r2SCAN+D3(BJ) predicts that ZrPt3S8 (P-3m1) has a CBM effective mass of 0.62 m₀. MACE-MPA-0 (machine-learned potential) gives ZrGe2O6 (Cm) (remark: doubtful) a compression modulus of 172 GPa. r2SCAN meta-GGA predicts that Zr2Sn (Cmmm) has a mean density of states in a window of roughly ±0.2 eV centred on EF of 0.695 states/eV per atom. vdW-DF3-opt2 gives SnGeSi (P3m1) a formation energy per atom of 0.1 eV/atom. r2SCAN meta-GGA gives MgY2F8 (C2/m) ([010] axis strained uniaxially by +3%) a lattice parameter a of 9.405 Å, a lattice parameter b of 7.225 Å, a cell parameter along the c axis of 4.511 Å, a density ρ of 4.068 g/cm³, a mean NN distance of 2.049 Å and a shortest Mg–neighbor distance in the first coordination shell of 1.892 Å. r2SCAN meta-GGA gives Ca2ZnCd3Ga2Al2 (C2) an atomic volume of 21 Å³/atom. N12 gives HgPbS2 (P-4m2) (remark: without LO-TO splitting) a highest optical phonon frequency at Γ of 245 1/cm. PET-OMat-S (machine-learned potential) predicts that Hf2MoSb (P4/mmm) has an arithmetic mean of the Voigt and Reuss shear moduli of 48.15 GPa, a VRH-averaged elastic modulus E of 128.9 GPa, a C11 of 209.5 GPa, a C12 of 106.8 GPa, a C13 of 87.80 GPa and a C33 of 218.2 GPa. PBEsol+D3(BJ) gives In4AlP2Sb3 (R3m) a calculated VBM–CBM gap of 0.0 eV. Experimentally, unstrained PbTe (rock salt, Fm-3m) has a band gap of 0.19 eV (4 K, earlier experiment). PBEsol0 gives lead(II) telluride (P63/mmc) ([11-20] axis strained uniaxially by +1.6%) a calculated VBM–CBM gap of 0.9 eV. r2SCAN meta-GGA gives Sr2PdO4 (Cmmm) (remark: doubtful) a static dielectric constant ε0 of 12. r2SCAN meta-GGA gives Sc4S3O3 (C2) an atomic volume of 17 Å³/atom.